Computed values

zinc-blende AlAs (F-43m, #216), Se_{As}, 1 in 16 | PBE+D3 | calculated maximum bandgap in the neighbourhood of the Fermi energy: 1.443 eV | calculated HOMO-LUMO gap: 0.000 eV [expt.: undoped AlAs (F-43m): band gap = 2.16 eV]
Na₃BiSe₄ (I-43m, #217), V_{Bi}×, 32-atom cell | HSE06 | calculated maximum bandgap in the neighbourhood of the Fermi energy: 0.694 eV | calculated HOMO-LUMO gap: 0.000 eV
Ba2ZrSnO6 (P4/mmm), neutral O vacancy (next to 1 Sn and 1 Zr), 30-atom cell | PBE | calculated maximum bandgap in the neighbourhood of the Fermi energy: 1.494 eV | calculated HOMO-LUMO gap: 1.494 eV [expt.: undoped BaZr0.5Sn0.5O3 (alloy, Pm-3m): band gap = 4.2 eV (UV-vis diffuse reflectance at room temperature)]
PbB₂SnO₆ (R-3, #148), Pb_{Sn}×, 40-atom cell | PBE | calculated maximum bandgap in the neighbourhood of the Fermi energy: 2.005 eV | calculated HOMO-LUMO gap: 2.005 eV
K2SbNbO6 (Pmm2), neutral K vacancy, 40-atom cell | r2SCAN (remark: doubtful: the moment doesn't fit the electron count, so bands are partly filled on this k-mesh) | calculated maximum bandgap in the neighbourhood of the Fermi energy: 1.355 eV | calculated HOMO-LUMO gap: 0.000 eV
Ge₃Si₁₁ (Cm, #8) | r2SCAN (remark: doubtful: the k-points may have missed a band edge, or a crossing of bands) | calculated maximum bandgap in the neighbourhood of the Fermi energy: 0.796 eV | calculated HOMO-LUMO gap: 0.796 eV
LaAlO₃ (I4/mcm, #140) | HSE06@PBE | calculated maximum bandgap in the neighbourhood of the Fermi energy: 5.268 eV | calculated HOMO-LUMO gap: 5.268 eV [expt.: LaAlO3 (amorphous): band gap = 5.6 eV]
InGaAl₂Sb₄ (I-42m, #121), In_{Al}×, 32-atom cell | PBEsol | calculated maximum bandgap in the neighbourhood of the Fermi energy: 0.531 eV | calculated HOMO-LUMO gap: 0.531 eV